compound & symmetry & system & measured & method & remark & computed bandgap energy [eV] \\
\hline
Ca6SeTe3S2 & C2, No. 5 & - & - & r2SCAN meta-GGA & - & 1.99 \\
NiSi2P3 & Imm2, No. 44 & +3% [100] uniaxial strain & - & DFT (PBEsol) & - & 0.00 \\
ZnPtNiTa & F222, No. 22 & - & - & r2SCAN meta-GGA & - & 0.00 \\
Zn2SSe & R3m, No. 160 & - & - & DD-RSH-CAM & - & 3.08 \\
In2BaS2Se2 & Cccm, No. 66 & - & - & PBEsol0 & - & 3.61 \\
CdMgSi2Sb2P2 & C2, No. 5 & - & - & HISS+SOC & - & 1.36 \\
BiPbCsI6 & P312, No. 149 & - & - & HSE06 hybrid DFT & - & 3.33 \\
BaSb2Al2O7 & R32 & - & - & r2SCAN meta-GGA & - & 3.78 \\
RuC4O4 & Ibam, No. 72 & - & - & r2SCAN+rVV10+SOC & - & 2.45 \\
Rh3Pt & Cmmm, No. 65 & - & - & optPBE-vdW & - & 0.00 \\
ZnLiPO4 & I-4, No. 82 & ε = +1% along [100], all other strain components zero & - & r2SCAN meta-GGA & - & 4.88 \\
Al2AsBi & R3m & - & - & HSE06 hybrid DFT & - & 0.38 \\
hafnon (HfSiO4) & - & - & HfSiO4 (amorphous): band gap = 6.0 eV & HSE06 hybrid DFT & - & 7.16 \\
Cu2SrO2 & I4_1/amd, No. 141 & - & band gap = 3.34 eV (polycrystal, spectroscopic ellipsometry) & HSE06 hybrid DFT & - & 3.21 \\
ZrSi2 & P2_1/m, No. 11 & - & ZrSi2 (Cmcm): band gap = 0 eV (metallic, no gap) & vdW-DF-cx & - & 0.00 \\
Ga2SeTe2 & Cc, No. 9 & under biaxial strain of -1.5% in the (010) plane & unstrained Ga2SeTe2 (defect zincblende with ordered vacancy planes, F-43m): band gap = 1.22 eV (optical transmission and reflectance) & sX-LDA & - & 1.58 \\
WC-type TaC & P-6m2 & +1.12% shear strain between [11-20] and [1-100] & - & HSE06 hybrid DFT & - & 0.00 \\
CV2 & P-3m1, No. 164 & +3.6% shear, axes [0001] and [1-100] & unstrained VC0.5 (alloy, orthorhombic, Pbcn): band gap = 0 eV (a metal, no gap) & HSE06 hybrid DFT & - & 0.00 \\
NiRh & P4/mmm, No. 123 & - & - & r2SCAN+rVV10 & - & 0.00 \\
TiTaSi2As2 & P4mm, No. 99 & keeping the TaVSi2As2 lattice & - & HISS & - & 0.00 \\
In2Al2AsP3 & P-4m2 & - & - & HSE06 hybrid DFT & - & 2.14 \\
Al2PAs & R3m & +1.5% biaxial strain in the (0001) plane & - & DFT (PBEsol) & - & 1.30 \\
MoSrF6 & P312, No. 149 & under biaxial strain of +1.6% in the (11-20) plane & - & HSE06 hybrid DFT & doubtful: the cells may differ in a second way, such as a distortion that only some of them made, so their differences needn't come from the stated change & 2.34 \\
Cd2Cs2SPo2 & C2/m, No. 12 & ε = +3% along [001], all other strain components zero & - & B1WC & - & 1.74 \\